Simulation summary

We ran r2SCAN meta-GGA on rhombohedral ordered Hg0.2Zn0.8S0.6Te0.4 (R3m) and found that its calculated smallest direct gap is 0.446 eV. When the (11-20) surface of Rb4KH5 (R-3m) (6.2 Å film) is calculated with HSE06 hybrid DFT, the calculated smallest direct gap is 3.118 eV. We ran HSE06 hybrid DFT on rhombohedral GeBi2S4 (R-3m) and found that its calculated smallest direct gap is 1.218 eV. When the (100) surface of AuGaSe2 (Pna21) (10.1 Å film) is calculated with HSE06 hybrid DFT, the calculated smallest direct gap is 1.419 eV. We ran N12-SX on the tetragonal Sr2TeH2(100) surface (I4/mmm) (12.3 Å film) and found that its calculated smallest direct gap is 0.849 eV. When the rhombohedral ordered ZnS0.4Se0.2Te0.4(11-20) surface (R3m) (8.1 Å film) is calculated with HSE06 hybrid DFT, the calculated smallest direct gap is 2.822 eV. When the (101) surface of NaAlH4 (I41/a) (4.5 Å film) is calculated with evGW0@PBEsol (remark: doubtful), the calculated smallest direct gap is 9.089 eV. We ran HSE06 hybrid DFT on the orthorhombic ScAgSe2(100) surface (P2_12_12_1) (7.9 Å film) and found that its calculated smallest direct gap is 2.542 eV. When hexagonal SnZnTe2 (P6_3mc) is calculated with evGW0@PBEsol, the calculated smallest direct gap is 0.686 eV. We ran sX-LDA on monoclinic Sr2NbN3 (C2/c) and found that its calculated smallest direct gap is 3.041 eV. We ran HSE06 hybrid DFT on the tetragonal Cs2UO4(100) surface (I4/mmm) (6.6 Å film) and found that its calculated smallest direct gap is 2.621 eV. We ran HSE06 hybrid DFT on a (110)-oriented slab of BaInTaO5 (about 11 Å thick (on the ordered crystal's own axes), with Ca for the outermost Ba) and found that its calculated smallest direct gap is 4.312 eV. We ran WC on Mg5CdS6 (C2/m) and found that its calculated smallest direct gap is 1.972 eV. We ran MS-PBEl on the monoclinic ordered In0.4Ga0.6P0.8As0.2(010) surface (Cm) (4.0 Å film) and found that its calculated smallest direct gap is 2.127 eV. When the monoclinic CsSnFBr2(010) surface (P2_1/m) (8.7 Å film) is calculated with r2SCAN meta-GGA (remark: doubtful: the cells may differ in a second way, such as a distortion that only some of them made, so their differences needn't come from the stated change), the calculated smallest direct gap is 3.396 eV. We ran HSE06 hybrid DFT on the monoclinic ordered Sc2S2.5Se0.5(010) surface (C2/m) (7.4 Å film) and found that its calculated smallest direct gap is 2.460 eV. We ran HSE12s on trigonal Li2SrSe2 (P-3m1) and found that its calculated smallest direct gap is 4.185 eV. We ran r2SCAN meta-GGA on the (010) surface of Mg2ZnTe3 (Cc) (20.1 Å film) and found that its calculated smallest direct gap is 2.679 eV. When ScInSe2 (R3m) is calculated with HISS+SOC, the calculated smallest direct gap is 2.200 eV. When Li9BiSb2 (Immm) is calculated with GW (G0W0@r2SCAN), the calculated smallest direct gap is 1.323 eV. We ran AM05 on the (010) surface of Hg2Zn3S2Te3 (Imm2) (4.2 Å film) and found that its calculated smallest direct gap is 1.314 eV. Measurements on LaNbO4 (C2/c) find a band gap of 4.35 eV (monoclinic fergusonite, powder, UV-vis diffuse reflectance). We ran HSE06 hybrid DFT on fergusonite LaNbO4 (C2/c) and found that its calculated smallest direct gap is 5.533 eV. When the (100) surface of In5N2PAs2 (Imm2) (3.9 Å film) is calculated with HSE06 hybrid DFT, the calculated smallest direct gap is 2.400 eV. We ran HSE06+D3 on orthorhombic YSI (Pmmn) and found that its calculated smallest direct gap is 3.669 eV and its hole mass (harmonic mean over directions) is 0.547 m_e. We ran DFT-LDA on monoclinic RbAuSeS2 (C2/c) and found that its calculated smallest direct gap is 1.676 eV. As measured, bulk PbS (rocksalt, Fm-3m) has a smallest direct gap of 0.41 eV (300 K). When the hexagonal PbS(11-20) surface (P6_3/mmc) (10.2 Å film) is calculated with HSE06 hybrid DFT, the calculated smallest direct gap is 0.217 eV. We ran MVS on the rhombohedral Pb3Sn2Se5(11-20) surface (R-3m) (6.4 Å film) (remark: doubtful: the gap is so narrow that the bands may be crossed or inverted) and found that its calculated smallest direct gap is 0.141 eV. We ran DFT (PBEsol) on a (100)-oriented slab of MgCdZn4O6 (about 13 Å thick ({001} on the underlying tetragonal axes)) and found that its calculated smallest direct gap is 0.731 eV. We ran HSEsol on the (11-20) surface of Rb2NaIrCl6 (P-3m1) (10.5 Å film) and found that its calculated smallest direct gap is 3.280 eV. We ran HSE06 hybrid DFT on the trigonal MgPbSnSe3(11-20) surface (P3m1) (4.1 Å film) and found that its calculated smallest direct gap is 2.725 eV. When the tetragonal Na3GaI4(100) surface (I4/mmm) (12.8 Å film) is calculated with HSE12, the calculated smallest direct gap is 3.486 eV. When the trigonal In5AlAs6(10-10) surface (P31m) (6.4 Å film) is calculated with r2SCAN meta-GGA, the calculated smallest direct gap is 1.544 eV.